Crystal	Space group	Case	Theory	Remark	Result	measured
SrZrPd2	P4/mmm	-1.5% biaxial strain in the (001) plane	PET-OMAD-S (machine-learned potential)	-	volume 20.9 Å³/atom	-
CNTiV	R3m	at p = 7.5 GPa	HSE06	-	lowest optical phonon at the zone centre (negative if imaginary) 207.9 cm⁻¹	-
ZnAl4As4S	R3m	-	r2SCAN	-	calculated band gap 1.83 eV	-
PdAgO2	Pmmm	-1% biaxial strain in the (001) plane	LDA	-	calculated band gap 0.00 eV	-
Ag$_{3}$AsS$_{4}$	I$\bar{4}$2m	-	PBEsol	-	shear modulus (Hill average) 14.32 GPa; Young's modulus (Hill average) 40.01 GPa; elastic constant C11 77.22 GPa; elastic constant C12 58.42 GPa; elastic constant C13 59.18 GPa	-
HfZrO	P3m1	+2.4% shear strain between [0001] and [1-100]	PBEsol	doubtful: the k-mesh, or the interpolation on it, may be too coarse	electron-phonon coupling constant λ 0.353; electrons' mean free path at 300 K 7.357 nm	-
Sc$_{5}$Cr intermetallic	Cmmm	-	LDA	not the ground state	density of states within about 0.2 eV of the Fermi level 1.626 states/eV per atom; spin polarisation near the Fermi level -16.50 %; largest spin moment on one atom 3.211 μB	-
Ag$_{2}$O$_{2}$S	Fdd2	-	AM05	doubtful: it includes the strain energy of another functional's geometry	energy of mixing from Ag2O3 and Ag2S3 in the Fdd2 structure 52.74 meV/atom	-
CoPt$_{2}$Pd$_{2}$ intermetallic	I4mm	-	r2SCAN	-	lowest optical phonon at the zone centre (negative if imaginary) 65.01 cm⁻¹	-
monoclinic C$_{5}$V$_{6}$	C2/m	-	PET-OMAD-S (machine-learned potential)	-	volume 9.5 Å³/atom	C5V6 (P3112): volume 9.79 Å³/atom (diffraction)
copper nickel tin antimonide Cu$_{2}$Ni$_{4}$Sn$_{3}$Sb$_{3}$	R32	-	PET-OMat-S (machine-learned potential)	-	volume 17.9 Å³/atom	-
Mg$_{6}$Ir$_{2}$Rh intermetallic	P$\bar{3}$m1	-	HSE06	-	formation energy -0.42 eV/atom	-
As$_{2}$In$_{4}$PSb	Pmm2	-	HISS+SOC	-	calculated smallest direct gap 0.451 eV	-
AuCNS	R3m	-	LDA	-	volume 19.7 Å³/atom	-
CaCdZnO3	P21/m	-	LDA	doubtful	hole mass (harmonic mean over directions) 0.889 m_e	-
Au$_{2}$K$_{2}$SSe$_{3}$	Amm2	-	r2SCAN	-	electron effective mass 0.66 m_e	-